First-principles data

## AlC4N2H4Br3 (space group C2/c)
hybrid DFT (HSE06) results
electronic permittivity: 3.05
refractive index: 1.75
birefringence: 0.100
reflectance below the gap: 0.074
electronic polarisability: 20.4 Å³ per formula unit

## Ca2PO3N (space group Pnma, No. 62)
hybrid DFT (HSE06) results
electronic permittivity: 3.26
refractive index: 1.81
birefringence: 0.041
reflectance below the gap: 0.082
electronic polarisability: 8.85 Å³ per formula unit

## La3MnGaSe7 (space group P63, No. 173)
r²SCAN+rVV10 and HSE06 results
electronic permittivity: 7.42
ionic permittivity: 10.8
refractive index: 2.72
birefringence: 0.028
reflectance below the gap: 0.214
electronic polarisability: 50.0 Å³ per formula unit

## K2PtAs2 (space group Cmcm, No. 63)
r²SCAN and r²SCAN+rVV10 results
electronic permittivity: 8.82
ionic permittivity: 4.08
refractive index: 2.97
birefringence: 1.046
reflectance below the gap: 0.246
electronic polarisability: 23.5 Å³ per formula unit

## Sr2Ga2SiO7 (space group P21, No. 4)
DFT (r2SCAN) results
electronic permittivity: 2.98
ionic permittivity: 5.55
refractive index: 1.73
birefringence: 0.010
reflectance below the gap: 0.071
electronic polarisability: 16.1 Å³ per formula unit

## Pr3OsO7 (space group Cmcm, No. 63)
r²SCAN and PBEsol+U results
remark: has imaginary modes
electronic permittivity: 5.96
refractive index: 2.44
birefringence: 0.146
reflectance below the gap: 0.175
electronic polarisability: 23.5 Å³ per formula unit
highest polar longitudinal frequency: 673 cm-1

## Cs3V2Cl9 (space group P63/mmc, No. 194)
hybrid DFT (HSE06) results
electronic permittivity: 3.00
refractive index: 1.73
birefringence: 0.010
reflectance below the gap: 0.072
electronic polarisability: 37.9 Å³ per formula unit

## niobia (space group P21/m, No. 11)
r²SCAN and r²SCAN+rVV10 results
electronic permittivity: 4.96
ionic permittivity: 15.6
refractive index: 2.23
birefringence: 0.254
reflectance below the gap: 0.145
electronic polarisability: 11.7 Å³ per formula unit
lab value: Nb2O5 (B, C2/c): refractive index 2.64 (at 632.8 nm)

## zinc silicate (space group I-42d, No. 122)
DFT (r2SCAN) results
electronic permittivity: 3.22
ionic permittivity: 5.71
refractive index: 1.79
birefringence: 0.020
reflectance below the gap: 0.081
electronic polarisability: 8.04 Å³ per formula unit
lab value: Zn2SiO4 (willemite, R-3): refractive index 1.691 (at 589 nm), size of the birefringence 0.03 (at 589 nm)

## half-Heusler ThRhSb
r²SCAN and r²SCAN+rVV10 results
electronic permittivity: 18.0
ionic permittivity: 7.28
refractive index: 4.24
birefringence: 0.000
reflectance below the gap: 0.382
electronic polarisability: 15.1 Å³ per formula unit

## SrCaZnN2 (space group I4mm, No. 107)
hybrid DFT (HSE06) results
electronic permittivity: 5.24
refractive index: 2.29
birefringence: 0.355
reflectance below the gap: 0.153
electronic polarisability: 12.3 Å³ per formula unit

## CASN (space group P21, No. 4)
DFT (r2SCAN) results
electronic permittivity: 4.40
ionic permittivity: 6.24
refractive index: 2.10
birefringence: 0.045
reflectance below the gap: 0.125
electronic polarisability: 8.89 Å³ per formula unit

## nickel titanium oxide (space group R3c, No. 161)
hybrid DFT (HSE06) results
electronic permittivity: 5.19
refractive index: 2.28
birefringence: 0.136
reflectance below the gap: 0.152
electronic polarisability: 7.03 Å³ per formula unit

## cesium hexachlororhenate (space group Fm-3m, No. 225)
r²SCAN+rVV10 and HSE06 results
electronic permittivity: 3.01
ionic permittivity: 1.93
refractive index: 1.74
birefringence: 0.000
reflectance below the gap: 0.072
electronic polarisability: 25.2 Å³ per formula unit

## SrBiO3 (space group R3, No. 146)
DFT (r2SCAN) results
electronic permittivity: 4.58
ionic permittivity: 17.5
refractive index: 2.14
birefringence: 0.271
reflectance below the gap: 0.132
electronic polarisability: 10.7 Å³ per formula unit

## tungsten disulphide (space group P-6m2, No. 187)
r²SCAN and r²SCAN+rVV10 results
electronic permittivity: 10.2
ionic permittivity: 0.02
refractive index: 3.19
birefringence: 1.391
reflectance below the gap: 0.273
electronic polarisability: 10.1 Å³ per formula unit
lab value: WS2 (3R, R3m): electronic permittivity 19 (in the basal plane, 298 K, derived from reflectance at 0.83 um); WS2 (P63/mmc): size of the birefringence 1.31 (roughly, optically negative, for light of 1,550 nm, by spectroscopic ellipsometry, on exfoliated multilayer flakes); WS2 (layered, uniaxial, P63/mmc): refractive index 2.44 (at 1550 nm, along c, spectroscopic ellipsometry)

## tin(IV) sulfide (space group R-3m, No. 166)
hybrid DFT (HSE06) results
electronic permittivity: 6.44
refractive index: 2.54
birefringence: 0.491
reflectance below the gap: 0.189
electronic polarisability: 10.7 Å³ per formula unit
lab value: SnS2 (CdI2 type, P-3m1): size of the birefringence 0.69 (single crystal, at 690 nm); SnS2 (P-3m1): electronic permittivity 5.7 (along c), refractive index 2.85 (at 589 nm, middle principal value)

## Nb2PS10 (space group P21212, No. 18)
hybrid DFT (HSE06) results
electronic permittivity: 4.98
refractive index: 2.23
birefringence: 0.492
reflectance below the gap: 0.145
electronic polarisability: 44.0 Å³ per formula unit

## AgSiBO4 (space group I-4, No. 82)
DFT (r2SCAN) results
electronic permittivity: 3.02
ionic permittivity: 3.54
refractive index: 1.74
birefringence: 0.016
reflectance below the gap: 0.073
electronic polarisability: 7.54 Å³ per formula unit

## Cd2SeS (space group P-4m2)
hybrid DFT (HSE06) results
electronic permittivity: 5.62
refractive index: 2.37
birefringence: 0.003
reflectance below the gap: 0.165
electronic polarisability: 15.4 Å³ per formula unit
lab value: Cd2SeS (alloy, P63mc): refractive index 2.35 (film, transmission)

## Sn3Se2S2 (space group C2/m, No. 12)
r²SCAN and r²SCAN+rVV10 results
electronic permittivity: 8.33
ionic permittivity: 8.25
refractive index: 2.89
birefringence: 0.231
reflectance below the gap: 0.236
electronic polarisability: 33.0 Å³ per formula unit

## BaCaPtO3 (space group C2/m, No. 12)
DFT (r2SCAN) results
electronic permittivity: 5.67
ionic permittivity: 11.1
refractive index: 2.38
birefringence: 0.311
reflectance below the gap: 0.167
electronic polarisability: 13.5 Å³ per formula unit

## Cs2GeS4 (space group C2/m, No. 12)
hybrid DFT (HSE06) results
electronic permittivity: 3.58
refractive index: 1.89
birefringence: 0.163
reflectance below the gap: 0.095
electronic polarisability: 24.5 Å³ per formula unit

## Sm3FeAlS7 (space group P63, No. 173)
r²SCAN and PBEsol+U results
electronic permittivity: 7.62
ionic permittivity: 9.32
refractive index: 2.76
birefringence: 0.032
reflectance below the gap: 0.219
electronic polarisability: 42.1 Å³ per formula unit